| Compound | Space group | experiment | Theory | Remark | Result |
|---|---|---|---|---|---|
| ordered Ga₀.₇₅Al₀.₂₅As₀.₅Sb₀.₅ | No. 25 | - | LDA+SOC | without LO-TO splitting | maximum zone-center phonon frequency (no LO-TO splitting) 351 cm^-1 |
| Au₂AsPSe₈ | No. 5 | - | AM05 | - | V/N 27 Å3/atom |
| Zn₂GeO₄ (zinc germanate) | No. 122 | Zn2GeO4 (R-3): band gap 4.4 eV (powder, diffuse reflectance) | DFT-PBEsol | - | calculated direct band gap 1.924 eV |
| As₂S₃ (arsenic trisulfide) | No. 62 | As2S3 (orpiment, P21/c): formation enthalpy -91.6 kJ/mol (298.15 K) | r2SCAN+D3(BJ) | - | E_form -0.2 eV atom⁻¹ |